First-principles data

When InScYN₃ (Imm2) is calculated with DFT (PBEsol), the volume is 12.7 Å³ per atom.
We ran MACE-MPA-0 (machine-learned potential) on GeSi₁₁ (Cm) (-1.6% equibiaxial strain in (001)) and found that its volume is 20.4 Å³ per atom.
When InGa3Al2P6 (P3m1) is calculated with PET-OMAD-S (machine-learned potential), the volume is 21.1 Å³ per atom.
When TiZrSrBaO₆ (Pmm2) (ε_[001] = -1.5%, uniaxial) is calculated with DFT (PBE), the volume is 13.8 Å³ per atom.
We ran GFN1-xTB (tight binding) on GaIn₃N₄ (P2/m) and found that its volume is 13.4 Å³ per atom.
In experiments on unstrained Sb2SeTe2 (R-3m), the volume is 30.32 Å³/atom (302 K, diffraction). We ran PBE+D3(BJ) on tetradymite-type Sb₂SeTe₂ (-1% equibiaxial strain in (0001)) and found that its volume is 29.4 Å³ per atom.
We ran PET-OMAD-S (machine-learned potential) on SnIn₃ (Cmmm) (-0.75% equibiaxial strain in (010)) (remark: doubtful: it relaxed to a cell whose proportions differ from the given one's by over 8%) and found that its volume is 25.8 Å³ per atom.
When In₂Ir (Fddd) (-0.8% equibiaxial strain in (010)) is calculated with SevenNet-0 (machine-learned potential), the volume is 20.5 Å³ per atom.
We ran DFT (PBE) on AlCo₂CuO₄ (C2/m) (-1% equibiaxial strain in (001)) and found that its volume is 10.2 Å³ per atom.
When SnPbTe₂ (R3̄m) is calculated with DFT (PBE), the volume is 33.9 Å³ per atom.
We ran DFT (r2SCAN) on Cr₂FeSe₄ (Fd3̄m) and found that its volume is 20.7 Å³ per atom.
We ran PET-MAD-S 1.6 (machine-learned potential) on Si2CGe (Pmn21) (+0.75% biaxial strain in the (001) plane) and found that its volume is 14.9 Å³ per atom.
In experiments on FePt (P4/mmm), the volume is 13.70 Å³/atom (diffraction). When FePt (R3̄m) is calculated with MEAM (force field), the volume is 13.5 Å³ per atom.
We ran r2SCAN+rVV10 on TaRuC2 (P-6m2) (at 3 GPa) and found that its volume is 10.4 Å³ per atom.
When MoW₂N₃ (P6̄m2) is calculated with SevenNet-0 (machine-learned potential), the volume is 10.4 Å³ per atom.
We ran MACE-MPA-0 (machine-learned potential) on NiCo₃GeSi₃ (Pm) and found that its volume is 12.1 Å³ per atom.
We ran PET-OMat-S (machine-learned potential) on Ni₃Co₃FeHf (P4mm) and found that its volume is 12.0 Å³ per atom.
We ran DFT (PBEsol) on Hg5S2Se2Te (Imm2) and found that its volume is 28.5 Å³ per atom.
When NbZr₃C₄ (R3̄m) (-0.5% equibiaxial strain in (0001)) is calculated with DFT (PBE), the volume is 12.5 Å³ per atom.
In the lab, unstrained CuAl2 (I4/mcm) shows a volume of 14.96 Å³/atom (diffraction). We ran revPBE on CuAl₂ (P3̄m1) (ε_[11̄00] = +0.5%, uniaxial) and found that its volume is 15.0 Å³ per atom.
As measured, SiC (24-layer polytype, R3m) has a volume of 10.37 Å³/atom (diffraction). We ran AM05 on SiC (Pm) and found that its volume is 10.1 Å³ per atom.
When Cu3TeS3Cl (R3m) is measured, the volume is 20.34 Å³/atom (293 K, diffraction). We ran DFT (r2SCAN) on Cu₃TeS₃Cl (R3m) and found that its volume is 20.0 Å³ per atom.
We ran DFT (PBEsol) on TaWC2 (P4/mmm) (-1.5% biaxial strain in the (001) plane) and found that its volume is 10.3 Å³ per atom.
We ran DFT (PBE) on MgCd3Te4 (Amm2) and found that its volume is 35.8 Å³ per atom.
We ran DFT (r2SCAN) on CaPb2 (P63/mmc) and found that its volume is 32.3 Å³ per atom.
When In₃Cu₄Au (P6̄m2) is calculated with DFT (PBEsol), the volume is 17.1 Å³ per atom.
When Cr₃TiO₆ (R3) (ε_[11̄00] = +1%, uniaxial) is calculated with DFT (PBEsol), the volume is 9.6 Å³ per atom.
When Ta2WCo9 (R3m) (+0.75% uniaxial strain along [11-20]) is calculated with EAM (force field), the volume is 12.2 Å³ per atom.
In experiments on VO2 (P21/c), the volume is 9.79 Å³/atom (diffraction). When VO₂ (I4/mmm) is calculated with SevenNet-l3i5 (machine-learned potential), the volume is 11.8 Å³ per atom.
We ran MACE-MPA-0 (machine-learned potential) on Ti₃ScN₄ (Cmmm) and found that its volume is 10.0 Å³ per atom.
When TiSn3S4Te4 (R3m) (-1.6% biaxial strain in the (0001) plane) is calculated with PET-OMat-S (machine-learned potential), the volume is 28.4 Å³ per atom.
When Ga₂HgBa₂O₆ (R3̄m) is calculated with SevenNet-0 (machine-learned potential), the volume is 17.9 Å³ per atom.